| crystal | space group | case | theory | theoretical bandgap [eV] | experimental value |
|---|---|---|---|---|---|
| B2NP | Pmm2, No. 25 | at 1.5 GPa | GFN1-xTB (tight binding) | 0.66 | - |
| SrAgOF | P4/nmm, No. 129 | at 2 GPa | revPBE | 0.47 | - |
| H2PbAlO2F3 | P-1, No. 2 | biaxial ε_∥ = -2.4%, (001) plane | AM05 | 4.37 | - |
| Na2O | Pnma | +3% uniaxial strain along [100] | HSEsol | 3.10 | - |
| anti-rutile dititanium nitride | - | biaxial ε_∥ = -1.6%, (001) plane | optB88-vdW | 0.00 | - |
| Zr3Si3N8 | R-3m, No. 166 | - | PBE | 1.08 | - |
| h-BN | P63/mmc | - | LDA | 3.38 | band gap 6.4 eV (hexagonal, approximate) |
| sodium niobate (NaNbO3) | Amm2, No. 38 | - | HSE06 | 3.49 | NaNbO3 (Pbcm): band gap 3.48 eV |
| yttrium platinum bismuthide (YPtBi) | F-43m, No. 216 | - | PW91 | 0.00 | - |
| Zr5CuPb3 | P63/mcm, No. 193 | - | PBEsol | 0.00 | - |
| rutile (titanium dioxide) | - | uniaxially strained by -1% along [100] | GW (G0W0@PBE) | 3.15 | unstrained TiO2 (rutile, P42/mnm): band gap 3.0 eV |
| ZrTi3O8 | Cmmm, No. 65 | [100], [010] shear strain component = +1.5% | RPBE | 1.86 | - |
| WMoS4 | P-6m2, No. 187 | - | TPSS | 0.81 | WMoS4 (alloy, P63/mmc): band gap 1.4 eV (photoluminescence at ambient conditions) |
| AlScN2 | C2/m, No. 12 | - | r2SCAN | 1.24 | - |
| PbNbO3 | Pm-3m, No. 221 | in the BaNbO3 lattice | PBEsol | 0.00 | - |
| SnGeBi4Te8 | C2/m, No. 12 | biaxial ε_∥ = -2.25%, (001) plane | r2SCAN+rVV10 | 0.00 | - |